Simulation summary

Crystal, Symmetry, System, Method, Remark, Result, experiment
antiperovskite Cr3PtN, -, -, HSE06, not the ground state; doubtful, atomic volume 11 A^3/atom, -
GeTiO4, Cc, +1% biaxial strain in the (100) plane, r²SCAN, -, lowest optical-branch frequency at the BZ center (negative for an imaginary mode) 16.77 cm⁻¹, -
ZrInSeS, R3m, -, PBEsol, -, enthalpy of formation -1.1 eV per atom, -
Tl3TaS4, I-43m, -, DD-RSH-CAM, -, calculated energy band gap 3.3 eV, band gap 2.6 eV
CsLiMgTe2, C2/m, -, r²SCAN, doubtful, direction-averaged hole mass m_h (harmonic mean) 0.723 mₑ, -
SiO2, C2221, "+4.5% [001] uniaxial strain, lateral dimensions fixed", r²SCAN, doubtful: the cell's symmetry or starting geometry may have kept it from a lower structure, calculated smallest direct gap 6.249 eV, "unstrained SiO2 (P42/mnm): optical gap 8.75 eV (single crystal, 290 K, optical absorption threshold)"
HfSc2B6, P6/mmm, -, PBEsol, without LO-TO splitting, highest-frequency Γ mode without LO–TO splitting 817 cm⁻¹, -
ScAl2N3, I-4m2, -, LDA, -, calculated energy band gap 2.3 eV, -